Calculated properties

Task: estimate the SevenNet-0 (machine-learned potential) result for WZ gallium arsenide.
Answer: min. optical phonon freq. at Γ (imag. as negative) 65.34 cm^-1

Task: estimate the GFN1-xTB (tight binding) result for zinc-blende Si₀.₅Ge₀.₅ (space group F4̄3m) (under biaxial strain of +1.2% in the (110) plane).
Answer: energy relative to the unstrained structure 3.056 meV per atom and ⟨σ∥⟩ (tension positive) 1.728 GPa

Task: estimate the GGA-PBEsol result for ordered In₀.₅Sc₀.₅N (space group P4/mmm).
Answer: density 6.537 g/cm^3, average nearest-neighbor distance 2.276 angstrom, lattice parameter along the a axis 3.219 angstrom, lattice constant c 4.604 angstrom and mean In-site bond distance (CN = 6) 2.285 angstrom

Task: estimate the GGA-PBEsol result for HfVO₄ (space group R3̄m) (remark: doubtful).
Answer: density 8.338 g/cm^3

Task: estimate the GGA-PBE result for LiAgTaNbO₆ (space group R3) (remark: doubtful).
Answer: hole effective mass (harmonic mean over directions) 2.036 m₀

Task: estimate the GGA-PBEsol result for Ni₃Cu₄ (space group C2/m).
Answer: E_f 0.03 eV atom⁻¹

Q: What does r²SCAN give for VNbO₄ (space group Cmmm)?
A: The atomic volume is 11.0 Å³ per atom.

Q: What does PBEsol+D3 give for 2H-tin disulfide (space group P3̄m1) (under biaxial strain of +3% in the (0001) plane, other dimensions fixed)?
A: The energy relative to the unstrained structure is 18.54 meV per atom and the ⟨σ∥⟩ (tension positive) is 4.505 GPa.

In the lab, unstrained NbC (B1, Fm-3m) shows a shear modulus of 188 GPa (300 K). In the lab, unstrained NbC (Fm-3m) shows a Young's modulus of 580 GPa. In the lab, unstrained NbC (rock salt, Fm-3m) shows a C11 of 620 GPa (single crystal) and a C12 of 200 GPa (single crystal).
Task: estimate the GGA-PBEsol result for rock-salt NbC (space group Fm-3m) (on the lattice of NbN).
Answer: electronic density of states near the Fermi level (within about 0.2 eV) 0.341 states/eV per atom, average electron speed at the Fermi level 8.525 10⁵ m/s, G_VRH 251.1 GPa, polycrystalline Young's modulus (Hill) 620.5 GPa, elastic stiffness constant C11 880.5 GPa and elastic stiffness constant C12 146.6 GPa

Task: estimate the PBE+D3 result for Al3B5N8 (space group P3m1).
Answer: electronic density of states near the Fermi level (within about 0.4 eV) 0.170 states/eV per atom

In experiments on unstrained Nb6C5 (C2/m), the volume is 12.00 Å³/atom (diffraction).
Task: estimate the SevenNet-l3i5 (machine-learned potential) result for monoclinic Nb₆C₅ (under biaxial strain of -1.2% in the (001) plane).
Answer: atomic volume 12.3 Å³ per atom

Experimentally, PtCu (hongshiite, R-3m) has a density of 15.63 g/cm³.
Task: estimate the GGA-PBEsol result for PtCu (space group P-6m2).
Answer: density 15.97 g/cm^3, average nearest-neighbor distance 2.647 angstrom, lattice parameter along the a axis 2.692 angstrom, lattice constant c 4.286 angstrom and mean Pt-site bond distance (CN = 12) 2.670 angstrom